Computed values

* AlBe₂SbTe₂ (space group Imm2): r2SCAN+rVV10 energy of formation -0.33 eV/atom
* NaBeB3O6 (space group C2221): DFT (PBEsol) energy of formation -2.43 eV/atom
* Sc2Zr3Ir3Cu2Sn2Sb3 (space group Imm2): r2SCANh energy of formation -0.96 eV/atom
* FeNdO₃ perovskite: r2SCAN+U energy of formation -2.81 eV/atom; vs measured: formation enthalpy = -1358 kJ/mol, or -2.814 eV/atom (298.15 K, solid-state electrochemical cells and DSC)
* BeCa₇Mn₈O₄₈Te₈ (space group P1): r2SCAN+U energy of formation -2.00 eV/atom
* Hf₂PdSeTa₂ (space group P4/nmm): rev-vdW-DF2 energy of formation -0.51 eV/atom
* Br₂La₅O₅P₃Zn₃ (space group R-3m): r2SCAN+rVV10 energy of formation -2.47 eV/atom
* Ba₃O₅Y₂ (space group I4/mmm): r2SCAN+rVV10 energy of formation -3.08 eV/atom
* AsGe (space group C2/m): r2SCAN meta-GGA energy of formation -0.06 eV/atom
* NiPt₃ (space group R-3m): r2SCAN meta-GGA energy of formation -0.09 eV/atom
* Bi14Mg3Ni5As2O48 (space group P2): r2SCAN+U energy of formation -1.25 eV/atom
* BaIPb (space group R-3m): vdW-DF3-opt2 energy of formation -1.07 eV/atom
* BiTaO4 (space group Pnna): r2SCAN meta-GGA energy of formation -2.43 eV/atom
* Be₁₁CsHf₁₂Te₁₂V (space group Cm): r2SCAN+rVV10 energy of formation -0.59 eV/atom
* InLa₃O₆ (space group Cmc2₁): r2SCAN+rVV10 energy of formation -3.26 eV/atom
* BaHfZr5Pb (space group Cmcm): r2SCAN meta-GGA energy of formation -0.12 eV/atom
* Hf₂Ir₂SnTe (space group P-4m2): r2SCAN+rVV10 energy of formation -0.93 eV/atom
* BiCa₂O₆V (space group Cmc2₁): r2SCAN meta-GGA energy of formation -2.70 eV/atom
* PtTl (space group P6₃/mmc): r2SCAN meta-GGA energy of formation -0.19 eV/atom
* NiO₆Si₂Zn (space group C2/c): r2SCAN+U energy of formation -2.46 eV/atom
* GaMo₃Se₃ (space group P-3): r2SCAN meta-GGA energy of formation -0.44 eV/atom
* B₄ReU (space group P-6m2): r2SCAN meta-GGA energy of formation -0.16 eV/atom
* K₂S₃SeZnZr (space group Cm): r2SCAN meta-GGA energy of formation -1.48 eV/atom
* Al₁₅Cu₁₆S₁₆Te₁₆Tl (space group P1): B3LYP energy of formation -0.78 eV/atom
* Cd₃SeTe₂ (space group Cc): r2SCAN+rVV10 energy of formation -0.58 eV/atom
* K4Ta2Se9 (space group P-1): r2SCAN0 energy of formation -1.13 eV/atom
* Rb8HBr4F3 (space group R-3m): r2SCAN+rVV10 energy of formation -2.07 eV/atom
* Al₃As₉Be₃Dy₄ (space group P-3m1): r2SCAN meta-GGA energy of formation -0.87 eV/atom
* BaCa₂HfO₆Rb₂ (space group C2/m): HSEsol energy of formation -2.73 eV/atom
* LiMgMnV6O12 (space group Imma): HSE06 hybrid DFT energy of formation -2.67 eV/atom
* Ba₃O₂ (space group I4₁md): r2SCAN+rVV10 energy of formation -2.18 eV/atom
* AsKNa₂ (space group Fm-3m): HSE06 hybrid DFT energy of formation -0.42 eV/atom